Computed values

Q: What does DFT (LDA) give for In2Ga2NAs3 [Pm] (biaxial ε∥ = -0.5%, (100) plane)?
A: The volume is 21.2 Å³ per atom.

Q: What does DFT-PBE give for Na2CoPbO4 [C2/m]?
A: The energy of formation is -1.15 eV per atom.

Q: What does DFT-PBEsol give for ordered Ta0.5Nb0.5W [P2/m] (biaxial ε∥ = -1%, (001) plane)?
A: The lattice constant a is 2.759 Å, the lattice constant b is 4.477 Å, the lattice constant c is 5.366 Å, the density is 16.30 g/cm³, the mean distance to the nearest neighbour is 2.754 Å and the shortest distance from W to its first shell of neighbours is 2.752 Å.

Q: What does DFT-PBEsol give for Li4TeO5 [P-1] (biaxial ε∥ = -1.5%, (010) plane)?
A: The lattice constant a is 5.034 Å, the lattice constant b is 5.206 Å, the lattice constant c is 7.650 Å, the density is 4.347 g/cm³, the mean distance to the nearest neighbour is 1.961 Å and the shortest distance from Li to its first shell of neighbours is 1.994 Å.
Experimentally, Li4TeO5 (P-1) has a = 5.175, b = 7.749, c = 5.098 Å (diffraction, on the paper's own axes).

Task: estimate the DFT (LDA) result for TaWCSi [R3m] (+2% biaxial strain in the (0001) plane).
Answer: density of states within about 0.2 eV of the Fermi level 0.727 states/eV per atom and mean Fermi velocity 4.029 10⁵ m/s

Task: estimate the PET-MAD-S 1.6+D3(BJ) (machine-learned potential) result for Sb2Te3 (antimony tritelluride) [R-3m] (biaxial ε∥ = +0.5%, (0001) plane).
Answer: energy relative to the unstrained cell 0.301 meV/atom and mean in-plane stress, positive in tension 0.286 GPa

Q: What does PET-OMat-S+D3(BJ) (machine-learned potential) give for SrZrO3 [Pnma] (-0.75% uniaxial strain along [010])?
A: The energy relative to the unstrained cell is 0.554 meV/atom and the uniaxial stress, positive in tension is -1.718 GPa.

Q: What does DFT-PBE give for B2NP [Cm] (biaxial ε∥ = +0.75%, (001) plane)?
A: The theoretical smallest direct gap is 1.160 eV.